Simulation summary

- GeP (P-3m1): DFT-HSE06 calculated E_gap 0.27 eV [experiment: GeP (C2/m): band gap 0.9 eV]
- NbN (Pm-3m), on the lattice of NbO: r2SCAN+rVV10 calculated E_gap 0.00 eV [experiment: unstrained NbN (Fm-3m): band gap 0 eV (a metal, no gap)]
- W₂YLaN₆ (Amm2, orthorhombic): HSEsol+SOC calculated E_gap 2.01 eV
- KRbO (F-43m, cubic): DFT-HSE06 calculated E_gap 2.88 eV
- AuRb₂H₅ (I4mm, tetragonal), +3.6% equibiaxial strain in (001), other strain components zero: HISS+SOC calculated E_gap 2.95 eV
- ordered Zn₀.₅Cd₀.₅S₀.₅Se₀.₅ (Cm, monoclinic), -1% (001) biaxial strain: DFT-HSE06 calculated E_gap 2.13 eV [experiment: Zn0.5Cd0.5S0.5Se0.5 (wurtzite, P63mc): band gap 2.43 eV (film, 300 K, optical transmission)]
- MgHg3Te4 (P-43m): r2SCAN50 calculated E_gap 2.84 eV
- CaBa₂Na₃P₂As (Amm2, orthorhombic): DFT-HSE06 calculated E_gap 1.87 eV